Crystal; Space group; System; Theory; Remark; Result; measured
AlPtMo₆; Pm3̄; +1.5% uniaxial strain along [110]; DFT-PBEsol; -; atomic volume 15.2 Å3/atom; -
wurtzite InAs; P6₃mc; -4.5% biaxial strain in the (0001) plane, other dimensions held; revPBE; -; lowest zone-centre optic mode frequency (negative when imaginary) 33.90 cm^-1; -
TaMoTe₄; P6̄m2; -; rev-vdW-DF2; -; "lattice parameter a 3.606 Å; c lattice constant 13.89 Å; mass density 8.355 g/cc; average nearest-neighbor distance 2.768 Å"; -
ZrSn₂Se₆; -; ultrathin sheet; DFT-PBE; -; ionization potential 5.85 eV; -
ideal β-cristobalite GeO₂; Fd3̄m; -; CHGNet 0.3.0+D3(BJ) (machine-learned potential); -; atomic volume 21.0 Å3/atom; GeO2 (P42/mnm): volume 9.26 Å³/atom (diffraction)
Mg₄Te₃Se; P4̄3m; -; revTPSS; -; m_e* 0.21 m_0; -
Bi₂In₂Cu₃Co₃; Pmm2; -; DFT-PBEsol; -; "electronic DOS in a window of about ±0.2 eV centered on the Fermi energy 0.497 states/eV per atom; spin polarization near the Fermi level -33.85 %; maximum site-projected spin moment 1.241 μB"; -
CdSnO2; P4mm; -; DFT-HSE06; -; calculated band gap 1.25 eV; -
Ni₂PCl; P4̄m2; -; DFT-PBE; without LO-TO splitting; ω_max(Γ) 471 cm^-1; -
TaTiC₂; R3̄m; -; DFT-PBEsol; -; atomic volume 10.5 Å3/atom; -
NbV₃RbO₉; Pmn2₁; -; PBE+U; -; atomic volume 13.4 Å3/atom; -
NbN; P-62m; -; MACE-MPA-0 (machine-learned potential); -; ΔE_f -0.96 eV per atom; NbN (phase not stated): formation enthalpy -59 kcal/mol (298 K)
CuThKS₃; Cmcm; -; DFT-PBEsol; -; calculated band gap 1.91 eV; band gap 2.95 eV (optical measurement)
Mo₃WHf₂N₆; P3m1; -2.25% biaxial strain in the (0001) plane; PET-OMAD-S (machine-learned potential); -; atomic volume 10.1 Å3/atom; -
InCuAsCl; R3m; -; PBE+D3(BJ); -; Fermi velocity averaged over the Fermi surface 3.891 10⁵ m/s; -
TiZrBa₂O₆; P4mm; +3% biaxial strain in the (110) plane; DFT-PBE; -; atomic volume 14.8 Å3/atom; -
VZrHfTe₆; P3m1; +4.5% uniaxial strain along [1-100]; DFT-PBE; -; net magnetic moment μ 0.15 μB/atom; -
Ru₆La₂SiGe₃; P6̄m2; -1.2% biaxial strain in the (0001) plane; DFT-PBEsol; -; atomic volume 16.7 Å3/atom; -
WC-type MoN; -; -; DFT-PBE; -; "electronic DOS in a window of about ±0.2 eV centered on the Fermi energy 0.559 states/eV per atom; Fermi velocity averaged over the Fermi surface 6.159 10⁵ m/s; ΔE relative to P63/mmc 86.17 meV/atom"; -
NaCl-type ZnTe; -; -; SevenNet-l3i5 (machine-learned potential); -; E − E_WZ 291.4 meV/atom; -
Ge₉Si; R3m; -1.2% biaxial strain in the (0001) plane; DFT (LDA); -; "E_strain 3.754 meV/atom; mean in-plane stress (negative in compression) -2.375 GPa"; -
GaB₃N₂P₂; Imm2; +0.8% biaxial strain in the (010) plane; GFN1-xTB (tight binding); -; calculated band gap 0.88 eV; -
IrOsGe; P4/nmm; -; SevenNet-l3i5 (machine-learned potential); -; "C11 290.1 GPa; C12 275.0 GPa; C13 180.5 GPa; C33 382.2 GPa; C44 -42.20 GPa"; -
CsI; Fm3̄m; -; PBE+D3(BJ); -; hole effective mass (harmonic mean over directions) 1.229 m_0; -
wurtzite AlAs; P6₃mc; +3% biaxial strain in the (0001) plane, other dimensions held; GW (G₀W₀@LDA); -; calculated band gap 1.75 eV; unstrained AlAs (zincblende, F-43m): band gap 2.15 eV (298 K)
SnSi3; C2; -; DFT-PBEsol; -; electronic DOS in a window of about ±0.2 eV centered on the Fermi energy 0.171 states/eV per atom; -
HgZnS2; P3m1; -; Stillinger-Weber (force field); -; "C44 22.89 GPa; Poisson's ratio (Hill) 0.352; longitudinal wave speed c_L in a polycrystal 4.469 km/s; transverse acoustic velocity v_T in polycrystalline form 2.136 km/s; elastic Debye temperature θ_D 253.9 K"; -
Zn5S3Se2; R3m; -; DFT-PBE; -; calculated direct band gap 1.385 eV; -
B3 BeSe; -; -; revPBE+D3(BJ); -; "one-third of the trace of the high-frequency dielectric tensor 6.052; orientationally averaged refractive index in the long-wavelength limit 2.460; optical birefringence (extraordinary minus ordinary) 0.000"; electronic permittivity 6.1
Bi₂LiKO₆; R3; -; DFT-PBE; -; calculated direct band gap 0.342 eV; -
rock-salt GaN; -; -; DFT-r2SCAN; -; calculated direct band gap 3.340 eV; GaN (P63mc): band gap 3.34 eV
Sr₂SiCO₆; R32; +3% biaxial strain in the (0001) plane; PET-OMat-S (machine-learned potential); without LO-TO splitting; ω_max(Γ) 1329 cm^-1; -